Computed values

[DFT-HSE06] In₂Sc₃P₄N (space group Cm, monoclinic): calculated band gap Eg = 0.00 eV
[DFT (LDA)] InAlP₂ (space group R3m, rhombohedral), (11-20)-plane biaxial strain: +1% (remark: doubtful: the result may owe much to the strain of another method's geometry): calculated band gap Eg = 1.08 eV [measured: In0.5Al0.5P (zincblende random alloy, F-43m): smallest direct gap = 2.6 eV (film, low-temperature optical absorption)]